Simulation summary

formula	symmetry	system	theory	remark	result	measured
Sc2ZnSiO6	R3	-	HSE06 hybrid DFT	-	atomic volume 10.9 Å3/atom	-
MgSr₄Te₅	R3̄m	-	GAM	-	hole effective mass (harmonic mean over directions) 0.399 m_0	-
Al₆Cu₂PtRu₃	I4mm	-	optB86b-vdW	doubtful: it includes the strain energy of another functional's geometry	ΔE_mix vs. P4/mmm Ru₂CuAl₃ and P4/mmm Pt₂CuAl₃ -21.31 meV atom⁻¹	-
Cu₃AsSe₄	P4̄3m	-	DFT-LDA	-	min. optical phonon freq. at Γ (imag. as negative) 60.28 cm⁻¹	-
La₆As₃P	Cm	+0.5% uniaxial deformation along [100]	BEEF-vdW	-	atomic volume 33.5 Å3/atom	-
face-centered cubic silver	-	-0.8% uniaxial deformation along [111]	DFT (PBEsol)	-	basal-plane resistivity scaling figure of merit (ρ0λ) 8.389 10⁻¹⁶ Ω m²; ρλ figure of merit for c-axis transport 8.327 10⁻¹⁶ Ω m²; E(ε) − E(0) 0.423 meV atom⁻¹; σ_uniaxial (tensile > 0) -1.165 GPa	-
MoCl6	P-31m	at 1.5 GPa	HSE06+D3	-	unit-cell edge length a 5.940 angstrom; lattice constant c 5.457 angstrom; ρ 3.074 g/cm³; mean nearest-neighbour distance 2.271 angstrom; minimum distance from Mo to its nearest neighbors 2.271 angstrom; longest Mo bond length in the first coordination shell 2.271 angstrom	-
GaZn₂Ti₃	Cmmm	-	DFT-LDA	doubtful: it includes the strain energy of another functional's geometry	formation enthalpy -0.34 eV/atom	-
Zn₂Cd₄Se₃STe₂	C2	-	SCAN+rVV10	doubtful: it includes the strain energy of another functional's geometry	ΔE_mix vs. I4̄m2 Cd₂ZnS₂Te and I4̄m2 Cd₂ZnSe₂Te 1.372 meV atom⁻¹	-
InTaO₄ (indium tantalate)	I4₁/a	in the BiTaO₄ lattice	r2SCAN meta-GGA	without LO-TO splitting	maximum zone-center phonon frequency (no LO-TO splitting) 741 cm⁻¹	unstrained InTaO4 (P2/c): highest zone-centre phonon 829 cm⁻¹ (powder, Raman scattering)
Al4P2AsSb	R3m	at 4 GPa	DFT (PBEsol)	-	min. optical phonon freq. at Γ (imag. as negative) 42.48 cm⁻¹; orientation-averaged phonon thermal conductivity at room temperature 16.43 W/mK; κL (⊥ c, 300 K) 20.94 W/mK; isotopically pure lattice thermal conductivity κ_pure at room temperature, averaged over x, y and z 16.52 W/mK	-
GaTiB	P6̄m2	ε_biax = +1% in the (0001) plane	HSE06 hybrid DFT	without LO-TO splitting	maximum zone-center phonon frequency (no LO-TO splitting) 615 cm⁻¹	-
AgNi₄Zr	F4̄3m	ε_biax = +2.4% in the (001) plane	r2SCAN meta-GGA	-	ρ 9.020 g/cm³; mean nearest-neighbour distance 2.517 angstrom; minimum distance from Ni to its nearest neighbors 2.388 angstrom; longest Ni bond length in the first coordination shell 2.465 angstrom; strain along the (001) plane normal -2.125 %	-
SnHfS₂Se₂	P3̄m1	ε_biax = -1% in the (0001) plane	PET-MAD-S 1.6+D3(BJ) (machine-learned potential)	-	atomic volume 23.7 Å3/atom	-
Zn₂MgS₂Se	I4̄m2	shear strain of +1.5% between the [110] and [001] directions	DFT-LDA	-	calculated E_gap 2.09 eV	-
LaSc3S4	Pm-3m	-	DFT (PBEsol)	-	min. optical phonon freq. at Γ (imag. as negative) 92.33 cm⁻¹	-
PN₂Cl₅	P1	-	r2SCAN+D3(BJ)	-	calculated smallest valence-to-conduction band gap at the same k-point 3.226 eV	-
AuRbF₆	R3̄	-	vdW-DF-C09	-	min. optical phonon freq. at Γ (imag. as negative) 93.12 cm⁻¹	-
SnS₂ (tin disulfide)	R3̄m	ε_biax = +0.8% in the (0001) plane	rVV10	-	atomic volume 23.8 Å3/atom	-
ZnCdRb₂P₂	P6̄m2	-	BEEF-vdW	-	formation enthalpy -0.37 eV/atom	-
LaBaNO	R3m	ε_biax = +0.5% in the (101̄0) plane	ωB97X	-	calculated E_gap 6.68 eV	-
BiIn₄CaSb	Cm	-	DFT (PBEsol)	-	isotropic aggregate VP 2.680 km s⁻¹; aggregate shear-wave velocity VS 1.064 km s⁻¹; Debye temperature ΘD from the average sound velocity 120.0 K	-
Y2MoNbSi2	P-4m2	-	HSE06 hybrid DFT	-	calculated E_gap 0.00 eV	-
Ru₄ZrMg	F4̄3m	in the MgZrFe₄ lattice	MACE-MPA-0 (machine-learned potential)	without LO-TO splitting	maximum zone-center phonon frequency (no LO-TO splitting) 428 cm⁻¹	-
Ca₅SrO₆	C2/m	ε_biax = -1.5% in the (001) plane	HSE06 hybrid DFT	-	calculated smallest valence-to-conduction band gap at the same k-point 5.445 eV	-
Ga₄TeS₃	P3m1	-	rVV10	-	formation enthalpy -0.59 eV/atom	-
Tl₃KBr₄	Pm3̄m	-	TASK	-	CBM effective mass 0.37 m_0	-
HfAg₃KSe₄	P4̄3m	-	r2SCAN+D3(BJ)-ATM	without LO-TO splitting	maximum zone-center phonon frequency (no LO-TO splitting) 254 cm⁻¹	-
wurtzite CdSe	P63mc	-0.8% biaxial strain in the (11-20) plane	HSE06 hybrid DFT	-	calculated E_gap 1.56 eV	unstrained CdSe (P63mc): band gap 1.74 eV (300 K)
Zr₂Hf₂Se₃S₂Te₃	Pm	-	optPBE-vdW	doubtful: the cell and its end members may not have kept one structure	ΔE_mix vs. Pm Hf₂Zr₂S₅Te₃ and Pm Hf₂Zr₂Se₅Te₃ 2.335 meV atom⁻¹	-
IrMoV₂	P4/mmm	-	WC	-	N(E) within ~0.2 eV of EF 1.112 states/eV per atom; average electron speed at the Fermi level 3.080 10⁵ m/s	-
In₆NP₄As	P3m1	under 2 GPa	optPBE-vdW	-	atomic volume 24.7 Å3/atom	-